First-principles data

r²SCAN predicts that RbAgHfTe3 in P21/m, no. 11 has a magnetic moment of 0.00 μB/atom.
r²SCAN gives CaBeO2 in P212121, no. 19 a magnetic moment of 0.00 μB/atom.
r²SCAN+rVV10 predicts that Ta8Ru in R-3, no. 148 has a magnetic moment of 0.00 μB/atom.
r²SCAN gives Co2TiGe in F-43m, no. 216 a magnetic moment of 0.00 μB/atom. In the lab, Co2TiGe (L2_1 Heusler, Fm-3m) shows a saturation moment per atom of 0.485 μB (5 K, SQUID magnetometry).
r²SCAN gives HfNbP in Pnma, no. 62 a magnetic moment of 0.00 μB/atom.
r²SCAN+rVV10 predicts that γ-MgH2 has a magnetic moment of 0.00 μB/atom.
r²SCANh predicts that ZrSnO4 in P2/c, no. 13 has a magnetic moment of 0.00 μB/atom.
r²SCAN gives Ag2GeS3 in Cmc21 a magnetic moment of 0.00 μB/atom.
HSEsol gives NaLuTi2O6 in Pmn21, no. 31 a magnetic moment of 0.00 μB/atom.
r²SCAN gives Sm2TlH2 in I4/mmm, no. 139 (remark: 4f moments left out) a magnetic moment of 0.00 μB/atom.
r²SCAN predicts that Y2AlS in Cmcm has a magnetic moment of 0.00 μB/atom.
r²SCAN predicts that Sc2PbP in R-3m, no. 166 has a magnetic moment of 0.00 μB/atom.
HSE06+D3 predicts that ZnGaAsS in R3m, no. 160 has a magnetic moment of 0.00 μB/atom.
r²SCAN predicts that Sr2CaSn2N2 in P21/m, no. 11 has a magnetic moment of 0.00 μB/atom.
r²SCAN+U predicts that juangodoyite Na2Cu(CO3)2 in P21/c (remark: the magnetic order is undecided) has a magnetic moment of 0.09 μB/atom.
rev-vdW-DF2 gives SbS in P-3m1 a magnetic moment of 0.00 μB/atom.
GGA-PBEsol gives Sr7In3O2 in Cmmm, no. 65 a magnetic moment of 0.00 μB/atom.
r²SCAN predicts that CoZr2Se4 in C2/m, no. 12 has a magnetic moment of 0.00 μB/atom.
r²SCAN predicts that Ti3MoRh in Cmcm, no. 63 (remark: the magnetic order is undecided) has a magnetic moment of 0.00 μB/atom.
r²SCAN gives W3MnB4 in Pmm2, no. 25 a magnetic moment of 0.34 μB/atom.
r²SCANh predicts that Mg2HgZn2Se5 in I-4m2 has a magnetic moment of 0.00 μB/atom.
r²SCANh predicts that La3AgO6 in P2/m, no. 10 has a magnetic moment of 0.00 μB/atom.
rev-vdW-DF2 predicts that W2N in I41/amd, no. 141 has a magnetic moment of 0.00 μB/atom.
r²SCAN+rVV10 predicts that CdP2 in I4122, no. 98 has a magnetic moment of 0.00 μB/atom.
GGA-PBEsol predicts that InGa2AlO6 in Pna21, no. 33 has a magnetic moment of 0.00 μB/atom.
r²SCAN+rVV10 gives Sr2Ca3Bi4 in P21/c, no. 14 a magnetic moment of 0.00 μB/atom.
r²SCAN gives SrFe4As12 in Im-3 (remark: the magnetic order is undecided) a magnetic moment of 0.00 μB/atom.
r²SCAN+rVV10 gives CuPt-ordered In2SbAs a magnetic moment of 0.00 μB/atom.
r²SCAN gives Eu2AsCl in R-3m, no. 166 a magnetic moment of 3.50 μB/atom.
HSE06+D3 predicts that HfSnO3 in R-3, no. 148 has a magnetic moment of 0.00 μB/atom.
r²SCAN0 gives Ruddlesden-Popper Ba2ZrO4 in I4/mmm a magnetic moment of 0.00 μB/atom.
r²SCAN predicts that Sr4GaSi3 in Amm2, no. 38 has a magnetic moment of 0.00 μB/atom.